When LaB6 (space group Pm-3m) (at 5 GPa) is calculated with DFT-PBEsol, the bulk resistivity at room temperature is 6 uOhm cm. In experiments on LaB6 (CaB6-type cubic, Pm-3m) at ambient pressure, the resistivity is 8.9 μΩ cm (300 K, resistivity).

When defect chalcopyrite HgAl2Se4 (space group No. 82) is calculated with PET-OMAD-S (machine-learned potential), the V/N is 25 A^3/atom. In the lab, it shows a volume of 24.99 Å³/atom (diffraction).

We ran DFT-PBE on Cu4ICl3 (space group P-43m) and found that its V/N is 22 A^3/atom.

When NaSnAs (space group No. 186) (lattice parameters set to NaSnP values) is calculated with HSE06@PBE, the theoretical direct band gap is 1.902 eV. In the lab, unstrained NaSnAs (P63mc) shows a smallest direct gap of 0.76 eV (powder, diffuse reflectance).

When TaWMo2 (space group Fm-3m) is calculated with PET-MAD-S 1.6 (machine-learned potential), the V/N is 16 A^3/atom.

We ran DFT-PBEsol on Li4HCl3 (space group Pm-3m) and found that its speed of sound (shear waves, polycrystal) is 3.667 km s⁻¹ and its θ_D from elastic constants is 490.0 K.

When rock-salt barium selenide (space group No. 225) is calculated with GW (G0W0 from PBE), the theoretical direct band gap is 3.265 eV. In the lab, BaSe (Fm-3m) shows a smallest direct gap of 3.66 eV (NaCl type, single crystal, 2 K, direct gap at X point).

When AlBP2 (space group No. 156) is calculated with PBEsol on HSE06 bands + spin-orbit coupling, the basal-plane hole mobility at 300 K is 329.8 cm2/V·s, the 300 K hole mobility along the crystallographic c axis is 150.8 cm2/V·s, the μ_h along the stress axis at 300 K is 329.8 cm2/V·s and the 300 K mobility of holes averaged over directions perpendicular to the stress is 240.3 cm2/V·s.

When Ru2IrNi (space group No. 187) is calculated with PET-OMAD-S (machine-learned potential), the V/N is 13 A^3/atom.

When Rb3KCl4 (space group No. 221) is calculated with DFT-PBE, the V/N is 37 A^3/atom.

We ran DFT-PBEsol on Cu2O (space group Pn-3m) (-1.5% biaxial strain in the (001) plane) and found that its hole conductivity effective mass (directional harmonic mean) is 0.358 m₀, its strain energy is 0.840 meV/atom and its ⟨σ_∥⟩ (tension positive) is -0.646 GPa. Experiment gives unstrained Cu2O (cuprite, Pn-3m) a hole mass of 0.575 m_e (time-resolved cyclotron resonance).

We ran DFT-PBEsol on half-Heusler HfNiSn (space group F-43m) (at 4 GPa) and found that its theoretical direct band gap is 1.067 eV.

We ran DFT-PBEsol on rock-salt ScAs (space group Fm-3m) and found that its lattice parameter a is 5.417 angstrom, its mass density is 5.008 g/cm^3, its mean NN distance is 2.709 angstrom and its average distance d_avg from Sc to the 6 nearest atoms is 2.709 angstrom. As measured, it has a = 5.464 Å (diffraction).

We ran PET-OMAD-S (machine-learned potential) on GaAlP2 (space group No. 122) and found that its Hill-averaged shear modulus G_H is 43.76 GPa, its Hill-averaged Young's modulus is 111.2 GPa, its c11 is 119.9 GPa, its c12 is 60.76 GPa, its c13 is 61.05 GPa and its c33 is 119.9 GPa.

We ran DFT-PBE on MgCNi3 (space group No. 221) ((001)-plane biaxial strain: +2%, cell clamped out of plane) and found that its density of states N(E) averaged over approximately E_F ± 0.2 eV is 0.895 states/eV per atom, its strain energy is 10.83 meV/atom and its ⟨σ_∥⟩ (tension positive) is 7.444 GPa.

When HfZrCSi (space group No. 123) is calculated with DFT-PBEsol, the density of states N(E) averaged over approximately E_F ± 0.2 eV is 0.190 states/eV per atom, the mean carrier speed at the Fermi energy is 4.240 10⁵ m/s, the Hill-averaged shear modulus G_H is 94.63 GPa, the Hill-averaged Young's modulus is 237.3 GPa, the c11 is 286.5 GPa and the c12 is 141.0 GPa.